Compound, Space group, System, measured, Functional, Remark, Result
Cu2 Mg1 Pt1, P4/mmm, -, -, DFT-PBEsol, -, N(E) within ~0.4 eV of EF 0.218 states/eV per atom; highest Γ-point phonon frequency of the simulation cell 326.4 1/cm
Ga2Al2AsN3, P3m1, -, -, DFT-PBEsol, -, calculated energy band gap 0.0 eV
Ca2ScBiO6, R-3, -, -, DFT (r2SCAN), -, hole effective mass (harmonic mean over directions) 1.393 m0; polycrystalline shear modulus in the Voigt-Reuss-Hill approximation 70.18 GPa; Hill-averaged Young's modulus 178.5 GPa; elastic stiffness c11 266.8 GPa; elastic stiffness c12 115.2 GPa
Rb2BeO2, Ibam, -, -, DFT (r2SCAN), -, minimum optical phonon frequency ω_min at the Γ point (imaginary modes negative) 44.40 1/cm; mean high-frequency relative permittivity 2.952; zero-frequency electronic refractive index (directional average) 1.718
Al5 As1 P2 Sb2, R3m, -, -, DFT (r2SCAN), -, heat of formation -0.5 eV per atom
Al1 B2 N3, I-4m2, at 4.5 GPa, -, DFT (LDA), -, calculated energy band gap 3.2 eV
Al2 S1 Se1, Cm, -, -, r2SCAN+D3(BJ), doubtful: two programs disagree under rev-vdW-DF2, c-axis lattice parameter 5.480 Å
Ba1 Cu1 Li1 Si1, R3m, at the lattice parameters of BaPdCuSi, -, HISS+SOC, -, N(E) within ~0.2 eV of EF 0.274 states/eV per atom; average vF 5.548 10⁵ m/s
Co3 Cu1 Ti2, R-3m, -, -, DFT-PBEsol, -, minimum optical phonon frequency ω_min at the Γ point (imaginary modes negative) -84.24 1/cm
Ge1 Sr2, Fm-3m, -0.5% uniaxial strain parallel to [111], unstrained Ge1 Sr2 (Pnma): volume 33.67 Å³/atom (diffraction), DFT (LDA), -, cell volume per atom 35 Å3/atom
B3 N4 Sc1, P-4m2, at the lattice parameters of AlB3N4, -, PET-OMat-S (machine-learned potential), -, minimum optical phonon frequency ω_min at the Γ point (imaginary modes negative) 98.18 1/cm
Ir1 Ta1, Pnma, -, -, vdW-DF3-opt2, -, calculated energy band gap 0.0 eV
NaP3, I4/mcm, -, -, hybrid DFT (HSE06), -, "calculated direct gap Eg,dir 1.269 eV"
Ni1 Sn4, I4/mmm, "+2.4% biaxial strain parallel to (001), zero out-of-plane strain", -, hybrid DFT (HSE06), -, N(E) within ~0.2 eV of EF 0.432 states/eV per atom; ΔE vs. the undeformed cell 13.65 meV atom⁻¹; ⟨σ∥⟩ (tension positive) 3.598 GPa
La1 O6 Sr2 Ta1, C2/m, at the lattice parameters of Ba2LaTaO6, -, hybrid DFT (HSE06), -, mean distance to the closest neighbouring atom 2.176 Å; average distance from the Sr site to its 5 nearest neighbors 2.646 Å
I1 Pb1 Te1 Tl1, R3m, -, -, WC, -, "calculated direct gap Eg,dir 1.075 eV"